Simulation summary

Compound, Symmetry, Method, Remark, Result, experiment
Cs2Hg3S4, Ibam, HSE06, -, computed Eg^dir 2.81 eV, band gap = 2.81 eV (direct)
K2EuGeSe5, P2_1/c, optB88-vdW, in its own antiferromagnetic order, net magnetization 0.00 μB per atom, -
Ca10Ge16B6O51, Pba2, B3LYP, -, atomic volume 11.7 Å³/atom, -
CrS, C2/c, vdW-DF2, -, atomic volume 18.7 Å³/atom, CrS (P63/mmc): volume = 14.81 Å³/atom (diffraction)